Simulation summary

At the DFT-r2SCAN level, tetragonal magnesium zinc lead arsenide (MgZnPb₂As₄) in I4̄ (remark: without LO-TO splitting) shows a highest-frequency Γ mode without LO–TO splitting of 302 cm⁻¹.
According to DFT-HSE06, CuAu-ordered GaAlAs₂ in P4̄m2 (-1.5% biaxial strain in the (100) plane) has a computed energy band gap of 1.7 eV.
According to optB86b-vdW, tetragonal TiIn₃ intermetallic in I4/mmm has a density of states within about 0.2 eV of the Fermi energy of 0.539 states/eV per atom and an avg. Fermi velocity v_F of 4.247 10⁵ m/s.
At the DFT-HSE06 level, monoclinic lead sulfide (PbS) in P2₁/m (at 6 GPa) shows a lowest zone-center optical phonon frequency (negative if imaginary) of 37.52 cm⁻¹.
At the DFT-PBEsol level, monoclinic yttrium scandium aluminum oxide (Y₂ScAlO₆) in C2/m shows a harmonic mean of the directional hole effective masses of 1.036 m_0, a modulus of rigidity (Hill average) of 76.82 GPa, a modulus of elasticity (Hill average) of 201.9 GPa, an ω_max(Γ) of the simulation cell of 723.7 cm⁻¹, an isotropic Poisson ratio (VRH) of 0.314 and an aggregate compressional wave velocity V_P of 7.424 km/s.
According to BLYP, cubic TaIrCu₄ intermetallic in F4̄3m has an E_form of -0.1 eV per atom.
In the lab, unstrained SnO2 (rutile, P42/mnm) shows a highest zone-centre phonon of 777 cm⁻¹ (single crystal, B2g mode). At the DFT-PBEsol level, rutile SnO2 in P42/mnm (-1% uniaxial strain along [001]) (remark: without LO-TO splitting) shows a highest-frequency Γ mode without LO–TO splitting of 735 cm⁻¹.
At the DFT-PBEsol level, triclinic Cu₃AgIn₂ intermetallic in P1 shows an E_form of 0.0 eV per atom.
At the DFT-PBEsol level, hexagonal Co₄PtNi intermetallic in P6/mmm (at 3 GPa) shows a density of states within about 0.2 eV of the Fermi energy of 1.067 states/eV per atom, a spin polarization near E_F of -74.21 % and a largest atomic spin magnetic moment of 1.770 μ_B.
Experimentally, InGaO3 (β-Ga2O3 type, C2/m) has a band gap of 3.3 eV (approximate). According to HSE06+D3(BJ), orthorhombic indium gallium oxide (InGaO₃) in Cmc2₁ has a computed energy band gap of 3.4 eV.
According to AK13, rhombohedral lutetium indium selenide (LuInSe₂) in R3̄m has an electron effective mass m* of 0.76 m_0.
At the DFT (LDA) level, monoclinic Au₂Te₂S in C2/m (remark: doubtful: it relaxed to a cell whose proportions differ from the given one's by over 8%) shows a density of states within about 0.2 eV of the Fermi energy of 0.360 states/eV per atom.
At the DFT-r2SCAN level, Rb3Sc2AlSb3H3 in R3 (remark: doubtful) shows a harmonic mean of the directional hole effective masses of 3.381 m_0.
According to DFT-HSE06, cubic V₂WMo intermetallic in Fm3̄m (at 3 GPa) has a computed energy band gap of 0.0 eV.
At the DFT-HSE06 level, orthorhombic rubidium lithium bismuth antimonide (Rb₄Li₂BiSb) in Amm2 (+3% uniaxial strain along [001], other dimensions held) shows a computed energy band gap of 0.9 eV.
According to r2SCAN+rVV10, rhombohedral magnesium lead sulfide (Mg₂Pb₃S₅) in R3̄m has a computed minimum direct energy gap of 1.219 eV.
According to DFT-HSE06, orthorhombic barium gold phosphide (BaAu₂P₄) in Fddd (-1% biaxial strain in the (010) plane) (remark: without LO-TO splitting) has a highest-frequency Γ mode without LO–TO splitting of 470 cm⁻¹.
At the DFT-HSE06 level, TiNb2CN2 in I4/mmm shows a computed energy band gap of 0.0 eV.
At the DFT-r2SCAN level, trigonal rubidium sodium aluminum fluoride (Rb₂NaAlF₆) in P3̄m1 (remark: without LO-TO splitting) shows a highest-frequency Γ mode without LO–TO splitting of 611 cm⁻¹.
At the evGW@r2SCAN level, monoclinic K₂Cd₂OSe₂ in C2/m (+1.5% biaxial strain in the (010) plane) shows a computed energy band gap of 2.8 eV.
According to DFT-PBEsol, orthorhombic ZnGeO₃ in Amm2 (+1% uniaxial strain along [010]) has an atomic volume of 14 Å^3/atom.
According to DFT-HSE06, Ag2CdGeS3Se in Cm has an atomic volume of 24 Å^3/atom.
According to DFT-HSE06, TiHfGaAl in Pmmm has a bulk modulus B_0 of 120 GPa.
According to MACE-MPA-0+D3(BJ) (machine-learned potential), tetragonal strontium magnesium oxide (SrMgO₂) in P4/nmm has an atomic volume of 14 Å^3/atom.
Measurements on MgSiO3 (enstatite, Pbca) find a band gap of 8.8 eV (300 K, normal-incidence specular reflectance). At the HISS level, MgSiO₃ post-perovskite in Cmcm shows a computed minimum direct energy gap of 8.638 eV.
At the DFT-PBEsol level, tetragonal LaBi₂O₄Br in P4/mmm shows a lowest zone-center optical phonon frequency (negative if imaginary) of 53.00 cm⁻¹, a one-third of the trace of the high-frequency dielectric tensor of 6.204, an isotropically averaged refractive index n(λ → ∞) of 2.491 and a birefringence n_∥ − n_⊥ relative to the optic axis of -0.233.
According to QSGW, orthorhombic LiGaSeS in I2₁2₁2₁ (+1.5% biaxial strain in the (001) plane) has a computed energy band gap of 4.7 eV.
According to DFT-HSE06, rhombohedral yttrium molybdenum oxide (Y₃MoO₆) in R3̄ has an atomic volume of 14 Å^3/atom.
According to DFT-PBEsol, orthorhombic Hf₂ZrNb₆Mo₃ intermetallic in Cmmm has an aggregate compressional wave velocity V_P of 4.790 km/s, a polycrystalline transverse sound velocity of 2.182 km/s and a Θ_D (elastic) of 280.3 K.
As measured, Mg2BN2Cl (Pbca) has a volume of 14.26 Å³/atom (diffraction). According to B3LYP, Mg2BN2Cl in C2/c has an atomic volume of 15 Å^3/atom.
According to PET-OMat-S (machine-learned potential), W2IrNi in Pmm2 (+3% uniaxial strain along [100]) has an E(ε) − E(0) of 14.68 meV per atom and a uniaxial normal stress (compression negative) of 10.43 GPa.
At the PET-OMat-S (machine-learned potential) level, orthorhombic rubidium niobium selenide (RbNbSe₃) in Cmc2₁ shows an E_form of -0.9 eV per atom.